matlockite-type BaBrF (P4/nmm): theory against experiment

C13. Calculations give 35.9 GPa with r²SCAN+rVV10, 31.85 GPa with PET-OMAD-S (machine-learned potential) and 34.68 GPa with DFT (PBEsol). In the lab it is 34.3 GPa (sound velocities).

Volume. Calculations give 24.08 Å³/atom with WC, 26.12 Å³/atom with DFT (PBE), 23.61 Å³/atom with DFT-LDA, 24.73 Å³/atom with vdW-DF-C09, 25.43 Å³/atom with r2SCAN meta-GGA, 24.42 Å³/atom with DFT (PBEsol), 24.93 Å³/atom with r²SCAN+rVV10, 25.68 Å³/atom with revM06, 25.62 Å³/atom with PBE0, 25.62 Å³/atom with HSE06 hybrid DFT, 25 Å³/atom with PBE+D3, 23.81 Å³/atom with PBEsol+D3(BJ), 26.56 Å³/atom with MACE-MPA-0 (machine-learned potential) and 25.5 Å³/atom with PET-MAD-S 1.6 (machine-learned potential). In the lab it is 25.20 Å³/atom (diffraction).

C33. Calculations give 58 GPa with r²SCAN+rVV10, 51.3 GPa with PET-OMAD-S (machine-learned potential) and 55.06 GPa with DFT (PBEsol). In the lab it is 55.4 GPa (sound velocities).

Density. Calculations give 5.355 g/cm³ with DFT (PBEsol), 5.13 g/cm³ with r2SCAN meta-GGA, 5.09 g/cm³ with HSE06 hybrid DFT, 5.01 g/cm³ with DFT (PBE), 5.1 g/cm³ with PBE0 and 5.25 g/cm³ with r²SCAN+rVV10. Measurements give 4.96 g/cm³ (tetragonal).

Band gap. Calculations give 4.57 eV with DFT-LDA, 4.83 eV with PBE+D3, 6.07 eV with HSE06 hybrid DFT, 5.41 eV with r2SCAN meta-GGA, 4.88 eV with PW91, 7.29 eV with GW (G0W0 from PBE), 4.86 eV with DFT (PBE), 5.07 eV with PBE+SOC, 8.31 eV with GLLB-SC, 5.03 eV with PBEsol+D3, 4.67 eV with DFT (PBEsol), 5.31 eV with r²SCAN+rVV10, 5.99 eV with HSE06@PBE and 5.23 eV with optB88-vdW. In the lab it is 8.3 eV (excitation spectrum threshold) and 7.6 eV (optical gap, excitation spectrum threshold).

Lattice constant c. Calculations give 7.455 Å with r2SCAN meta-GGA, 7.591 Å with DFT (PBE) and 7.381 Å with DFT (PBEsol). Experiment gives 7.441 Å and 7.435 Å (PbFCl type).